First-principles data

1. Ba6MoWO12 (space group R-3), +1% biaxial strain in the (10-10) plane: GGA-PBEsol (remark: doubtful) hole effective mass m<sub>h</sub>* harmonically averaged over directions 3.950 m₀
2. SnClI (space group Pnma): rev-vdW-DF2 (remark: doubtful) hole effective mass m<sub>h</sub>* harmonically averaged over directions 0.606 m₀
3. C<sub>6</sub>H<sub>4</sub>F<sub>8</sub>N<sub>2</sub>O<sub>6</sub> (space group #2), at 2 GPa: HISS (remark: doubtful) hole effective mass m<sub>h</sub>* harmonically averaged over directions 4.223 m₀
4. ordered In<sub>0.125</sub>Ga<sub>0.625</sub>Al<sub>0.25</sub>As (space group #5), at 1.5 GPa: r²SCAN hole effective mass m<sub>h</sub>* harmonically averaged over directions 0.168 m₀
5. Cu<sub>4</sub>Al<sub>2</sub>InBS<sub>8</sub> (space group #5), +1% biaxial strain in the (001) plane: SCAN hole effective mass m<sub>h</sub>* harmonically averaged over directions 0.918 m₀
6. CuGaSi2O6 (space group R3), at 10 GPa: TASK (remark: doubtful) hole effective mass m<sub>h</sub>* harmonically averaged over directions 4.740 m₀
7. SiO<sub>2</sub> (space group #182), -1.6% uniaxial strain along [11-20]: HSE (remark: doubtful: two programs disagree under PBEsol) hole effective mass m<sub>h</sub>* harmonically averaged over directions 1.608 m₀, longitudinal stress in uniaxial tension (+) or compression (−) -1.212 GPa
8. Tl<sub>2</sub>GeClBr<sub>5</sub> (space group #107): GGA-PBEsol (remark: doubtful) hole effective mass m<sub>h</sub>* harmonically averaged over directions 0.977 m₀
9. Ga4AlBAs6 (space group P3m1): MGGAC hole effective mass m<sub>h</sub>* harmonically averaged over directions 0.215 m₀
10. zinc blende Si<sub>0.5</sub>Sn<sub>0.5</sub>, +0.75% biaxial strain in the (111) plane: rMS-RPBEl hole effective mass m<sub>h</sub>* harmonically averaged over directions 0.104 m₀, strain energy E<sub>s</sub> 1.315 meV atom⁻¹, avg. in-plane stress (+ = tension) 1.065 GPa
11. Cs2PdF3Cl (space group Amm2): r²SCAN (remark: doubtful) hole effective mass m<sub>h</sub>* harmonically averaged over directions 3.120 m₀
12. orthorhombic BaSi<sub>2</sub>, +1.5% biaxial strain in the (010) plane, other dimensions held: GGA-PBEsol hole effective mass m<sub>h</sub>* harmonically averaged over directions 0.472 m₀, strain energy E<sub>s</sub> 2.905 meV atom⁻¹, avg. in-plane stress (+ = tension) 1.085 GPa
13. B2 SrS, at 4.5 GPa: GGA-PBEsol hole effective mass m<sub>h</sub>* harmonically averaged over directions 0.378 m₀
14. Sr<sub>2</sub>NbN<sub>3</sub> (space group #15), +1% biaxial strain in the (001) plane: r²SCAN hole effective mass m<sub>h</sub>* harmonically averaged over directions 2.146 m₀, strain energy E<sub>s</sub> 1.441 meV atom⁻¹, avg. in-plane stress (+ = tension) 1.444 GPa
15. Pb<sub>2</sub>HgS<sub>2</sub>Te (space group #8): LDA (remark: doubtful: the gap is so narrow that the bands may be inverted) hole effective mass m<sub>h</sub>* harmonically averaged over directions 0.333 m₀
16. HfZr2Se6 (space group P-31c): GLLB-SC hole effective mass m<sub>h</sub>* harmonically averaged over directions 0.304 m₀
17. Rb<sub>2</sub>TiWN<sub>4</sub> (space group #82): r²SCAN hole effective mass m<sub>h</sub>* harmonically averaged over directions 0.706 m₀
18. RbKNaP (space group #186): r²SCAN hole effective mass m<sub>h</sub>* harmonically averaged over directions 1.107 m₀, isotropic shear modulus μ (Hill approximation) 10.65 GPa, aggregate Young's modulus Y (VRH) 26.55 GPa, stiffness matrix element C11 36.91 GPa, stiffness matrix element C12 11.88 GPa
19. K<sub>2</sub>ThCu<sub>2</sub>S<sub>4</sub> (space group #12): GGA-PBEsol (remark: doubtful) hole effective mass m<sub>h</sub>* harmonically averaged over directions 0.856 m₀
20. ZnAs<sub>2</sub>Te (space group #160), +0.5% biaxial strain in the (0001) plane: r²SCAN+D3(BJ) hole effective mass m<sub>h</sub>* harmonically averaged over directions 0.268 m₀, strain energy E<sub>s</sub> 0.395 meV atom⁻¹, avg. in-plane stress (+ = tension) 0.575 GPa
21. AsAt3 (space group R-3): r²SCAN+D3(BJ) hole effective mass m<sub>h</sub>* harmonically averaged over directions 0.786 m₀, isotropic shear modulus μ (Hill approximation) 9.24 GPa, aggregate Young's modulus Y (VRH) 22.73 GPa, stiffness matrix element C11 33.24 GPa, stiffness matrix element C12 7.48 GPa
22. ZnGaAlS<sub>4</sub> (space group #82): GGA-PBEsol hole effective mass m<sub>h</sub>* harmonically averaged over directions 0.497 m₀
23. BiGaCl<sub>6</sub> (space group #148): GGA-PBEsol (remark: doubtful) hole effective mass m<sub>h</sub>* harmonically averaged over directions 1.342 m₀
24. SnGa<sub>4</sub>S<sub>7</sub> (space group #7), +2% biaxial strain in the (001) plane, other dimensions held: GGA-PBEsol hole effective mass m<sub>h</sub>* harmonically averaged over directions 1.518 m₀, strain energy E<sub>s</sub> 4.234 meV atom⁻¹, avg. in-plane stress (+ = tension) 1.520 GPa
25. C<sub>2</sub>H<sub>6</sub>Mg (space group #14): r²SCAN+D3(BJ) (remark: doubtful) hole effective mass m<sub>h</sub>* harmonically averaged over directions 2.521 m₀
26. AgGaS<sub>2</sub> (space group #156), -3% uniaxial strain along [11-20]: GLLB-SC hole effective mass m<sub>h</sub>* harmonically averaged over directions 0.700 m₀
27. C<sub>4</sub>H<sub>10</sub>N<sub>2</sub>S<sub>4</sub> (space group #14), +4.5% shear strain between [010] and [001]: r²SCAN+D3(BJ) (remark: doubtful) hole effective mass m<sub>h</sub>* harmonically averaged over directions 1.344 m₀
28. CuCd<sub>2</sub>GaS<sub>4</sub> (space group #121), -1.5% uniaxial strain along [001]: r²SCAN hole effective mass m<sub>h</sub>* harmonically averaged over directions 0.710 m₀, strain energy E<sub>s</sub> 0.674 meV atom⁻¹, longitudinal stress in uniaxial tension (+) or compression (−) -0.644 GPa
29. SO<sub>2</sub> (space group #41), at 0.5 GPa: TM hole effective mass m<sub>h</sub>* harmonically averaged over directions 2.000 m₀
30. LiBGeS4 (space group C2): MS1 (remark: doubtful) hole effective mass m<sub>h</sub>* harmonically averaged over directions 0.833 m₀
31. Ba<sub>2</sub>SrO<sub>3</sub> (space group #12), C2 order: GGA-PBEsol (remark: doubtful) hole effective mass m<sub>h</sub>* harmonically averaged over directions 1.021 m₀
32. delafossite CuAlO2 (space group R-3m): mTASK (remark: doubtful) hole effective mass m<sub>h</sub>* harmonically averaged over directions 2.068 m₀ [measured: hole mass = 0.9 m_e (delafossite 3R, single crystal, in the basal plane, 300 K, ARPES)]